DFT-PBEsol gives a (11-20)-cut slab of Li (≈8 Å thick, Li → Sc substitution at the outermost Li sites) a workfunction of 3.20 eV.
DFT-PBEsol predicts that a neutral vacancy on the Fe sublattice (next to 8 Ni and 4 Pt) in Fe2Pt3Ni3 in P-4m2, No. 115 (-2% biaxial strain in the (001) plane, 32-atom supercell) has an average outward displacement of the defect's nearest neighbors of -0.013 Å and a largest displacement magnitude among host-lattice atoms of 0.042 Å.
r2SCAN+rVV10 gives ScLaBiFeO6 in R3, No. 146 (remark: not the ground state) a net spin moment of 0.50 Bohr magnetons per atom.
PW91 gives a neutral vacancy on the Ga sublattice (site 3 of 6) in Ga3AlN4 in Cm, No. 8 (32-atom supercell) a total spin moment ms of the cell of 3 μ_B and a maximum site-projected spin moment of 0.259 μ_B.
PBE0@PBE gives InBr in Cmcm, No. 63 a computed lowest direct band-gap energy E_dir of 2.394 eV. In experiments on it, the smallest direct gap is 2.33 eV (2 K, polarised reflection).
DFT (LDA) predicts that ScGaAl2O6 in R3, No. 146 has a single-crystal elastic constant C44 of 104.3 GPa, a Poisson's ratio (Voigt–Reuss–Hill average) of 0.292, a longitudinal wave speed cL in a polycrystal of 8.930 km/s, a speed of sound (shear waves, polycrystal) of 4.840 km/s and a ΘD (elastic) of 764.9 K.
RPBE predicts that an O atom occupying a N lattice site (next to 3 In and 3 Sc) in YScIn2N4 in R3m, No. 160 (25% O doping) (remark: doubtful) has a total spin moment ms of the cell of 0.362 μ_B and a maximum site-projected spin moment of 0.102 μ_B.
SevenNet-l3i5 (machine-learned potential) gives Si6Sn5Ge in P31m, No. 157 an average volume per atom of 27.3 A^3/atom.
DFT-PBEsol gives HfTa2Si9C12 in P31m a density of electronic states g(E) within roughly 0.4 eV on either side of the Fermi level of 0.205 states/eV per atom.
SCAN gives a Cl atom occupying a Se lattice site (next to 6 Sb) in BiSb3Se3Te3 in Cm, No. 8 (sublattice concentration 1/9) a computed gap between the highest occupied and lowest unoccupied levels of 0.000 eV.
DFT (LDA) gives the (100) surface of B19 WIr in Pmma (13.3 Å film) a density of electronic states g(E) within roughly 0.2 eV on either side of the Fermi level of 0.679 states/eV per atom.
DFT-PBEsol predicts that Cu2InGaW4O16 in C2, No. 5 has an average volume per atom of 11.1 A^3/atom.
PBE+D3(BJ) gives Sb substituting for S in wurtzite CdS in P63mc (1 in 18) (remark: doubtful) a total spin moment ms of the cell of 1 μ_B.
PET-MAD-S 1.6+D3(BJ) (machine-learned potential) predicts that the (100) surface of OsRuAl4 in C2/m (8.4 Å film) has a surface energy of 2.13 J/m2.
revPBE predicts that ZrSn2GeO8 in I-4, No. 82 (remark: doubtful: the cell and its end members may not have kept one structure) has a mixing enthalpy with respect to I-42m Zr3GeO8 and I-42m Sn3GeO8 of 5.544 meV/atom.
PBE+D3(BJ) gives a Bi atom occupying a Se lattice site (next to 3 Nb) in WNbS2Se2 in P3m1, No. 156 (12.5% Bi doping) a lattice constant a of 3.249 Å, a c of 12.84 Å, an average bond length at the dopant site (3 nearest neighbors) of 3.022 Å and a volumetric strain based on volume per atom of 1.520 %.
DFT-PBE gives AuAg3(11-20) in R-3m, No. 166 (film 7.4 angstroms in thickness) a surface energy of 0.88 J/m2.
DFT (LDA) predicts that Hg2STe in R3m, No. 160 has a lattice constant a of 4.328 Å, a c of 21.32 Å, a mass per unit volume of 8.081 g/cm³, an avg. NN distance rNN of 2.585 Å and a min. internuclear distance of 2.502 Å.
DFT (LDA) predicts that Nb2GaC in P6_3/mmc, No. 194 has a lattice constant a of 3.094 Å and a c of 13.33 Å. Measurements on it find a = 3.13 Å (H phase (Cr2AlC type)).
DFT (r2SCAN) gives a neutral native Si interstitial in SnSi3Ge4 in P-43m, No. 215 (32-atom supercell) a computed largest energy gap near the Fermi level of 0.289 eV and a computed gap between the highest occupied and lowest unoccupied levels of 0.000 eV.
DFT (r2SCAN) gives hexagonal NiTe a formation energy per atom of -0.15 eV per atom. Measurements on it find a formation enthalpy of -37.6 kJ/mol (NiAs type, 298 K).
DFT-PBE gives Si3Ge3N8 in R-3m, No. 166 a mass per unit volume of 5.283 g/cm³, an avg. NN distance rNN of 1.901 Å, a lattice constant a of 5.677 Å, a c of 13.99 Å, a mean bond length at the Si site for 4-fold coordination of 1.902 Å and a mean bond length at the Ge site for 4-fold coordination of 1.922 Å.
r2SCAN+D3(BJ)-ATM predicts that Mg2CdZn3O6 in Cm has an average volume per atom of 12.4 A^3/atom.
DFT-PBE gives Li4NaAg3S4 in P-43m, No. 215 an average volume per atom of 18.5 A^3/atom.
PET-OMat-S (machine-learned potential) gives HfTiAg in I4mm, No. 107 an average volume per atom of 19.1 A^3/atom.
DFT (LDA) predicts that neutral antisite Se on the S sublattice (site 1 of 3) in a sheet of HfSSe (27-atom supercell) has a vertical distance between the top and bottom atoms of 3.203 Å, an average outward displacement of the defect's nearest neighbors of 0.015 Å and a largest displacement magnitude among host-lattice atoms of 0.021 Å.
DFT (LDA) predicts that CoAl4(001) in I4/m, No. 87 (film 7.5 angstroms in thickness) (remark: doubtful) has a density of electronic states g(E) within roughly 0.2 eV on either side of the Fermi level of 0.486 states/eV per atom.
DFT-PBEsol gives WMo(010) in Pmm2, No. 25 (film 11.1 angstroms in thickness) a workfunction of 4.72 eV.
DFT-PBEsol predicts that L10 MnGa(110) (film 9.4 angstroms in thickness) has a density of electronic states g(E) within roughly 0.2 eV on either side of the Fermi level of 0.708 states/eV per atom, an electron spin polarization in an energy window around EF of -4.57 % and a maximum site-projected spin moment of 2.932 μ_B.
HSE06@PBE gives a 2D slab of 2H-MoTe2 (3L) an E_vac − E_VBM of 4.85 eV. When MoTe2 (P63/mmc) is measured, the ionisation energy is 4.9 eV ((0001) face, photoemission).
DFT-PBEsol predicts that Te substituting for Se in a sheet of PtSe2 (1 in 24) has a lattice constant a of 3.709 Å, a vertical distance between the top and bottom atoms of 2.825 Å, an average bond length at the dopant site (3 nearest neighbors) of 2.627 Å and a change in the in-plane area per atom of 0.559 %.
optB88-vdW predicts that a sheet of TiPtSe2Te2 in Pm (1 layer) (remark: doubtful: it includes the strain energy of another functional's geometry) has a formation energy per atom of -0.49 eV per atom.